Simulation summary

monoclinic C$_2$H$_9$N$_4$O$_4$As (Cc) / r²SCAN+rVV10 / volume 9.0 Å³/atom
SO2 (Aea2), +1% uniaxial strain along [010] / G0W0+BSE / binding energy of the lowest direct exciton 4.121 eV / energy of the lowest bright exciton 3.516 eV / refractive index at 589 nm with excitons 1.513; vs experiment: SO2 (Aea2): refractive index = 1.48 (film, at 670 nm, 85 K, two-angle laser interferometry)
trigonal Y$_2$MgS$_3$ (P$\bar{3}$m1) / HSE06 / formation energy -1.97 eV/atom
monoclinic TiNaSe$_4$ (P2$_1$/c), +1% (010) biaxial strain / LDA / energy relative to the unstrained cell 0.930 meV/atom / mean in-plane stress, positive in tension 0.642 GPa
Ti5Pt (Cmmm) / r²SCAN / formation energy -0.38 eV/atom
orthorhombic NiRhVTi$_5$ (Pmm2) / PBEsol / density 6.487 g/cm³ / mean distance to the nearest neighbour 2.467 Å / lattice constant a 4.893 Å / lattice constant b 4.913 Å / lattice constant c 4.812 Å / mean distance from the Ti site to its 14 nearest neighbours 2.832 Å
tetragonal PdAuPt$_4$Co$_2$ (P4mm) / PET-OMat-S (machine-learned potential) / volume 14.8 Å³/atom
tetragonal Ca$_2$Cs$_2$AsSb (P4mm) / SevenNet-0 (machine-learned potential) (remark: doubtful: it relaxed to a cell whose proportions differ from the given one's by over 8%) / formation energy -0.81 eV/atom